rev-vdW-DF2 gives CaMgP₂Te₅Se (P1) a volume per atom of 30.3 Å^3/atom. PET-MAD-S 1.6 (machine-learned potential) gives ordered In₀.₇₅Al₀.₁₂₅Ga₀.₁₂₅As₀.₂₅Sb₀.₇₅ (Cm) a volume per atom of 31.8 Å^3/atom. HSE12 predicts that Hf4Fe4Ir2Rh2AlIn3 (Fmm2) has a volume per atom of 15.5 Å^3/atom. PET-MAD-S 1.6 (machine-learned potential) predicts that B₃NPAs (Cm) has a volume per atom of 10.9 Å^3/atom. SevenNet-l3i5 (machine-learned potential) gives trigonal Na₃InCl₆ a volume per atom of 26.7 Å^3/atom. Experiment gives ZrW2 (Fd-3m) a volume of 18.36 Å³/atom (diffraction). EAM (force field) predicts that ZrW₂ (P6₃/mmc) has a volume per atom of 18.5 Å^3/atom. EAM (force field) gives TiTaPt₂Cu₄ (Pmm2) a volume per atom of 13.5 Å^3/atom. r2SCAN meta-GGA gives Nb₂Te₃ (P2₁/m) a volume per atom of 25.3 Å^3/atom. HSE06 hybrid DFT predicts that cubic antiperovskite Na₃SeH has a volume per atom of 18.4 Å^3/atom. PET-OMat-S (machine-learned potential) predicts that RbAgBr₃ (I4/m) has a volume per atom of 33.3 Å^3/atom. r2SCAN meta-GGA gives Mn₂Hf₃S₈ (C2/m) (remark: doubtful: two programs disagree under PBEsol) a volume per atom of 21.3 Å^3/atom. SOGGA predicts that CoPtNi₃Al₃ (Amm2) has a volume per atom of 11.8 Å^3/atom.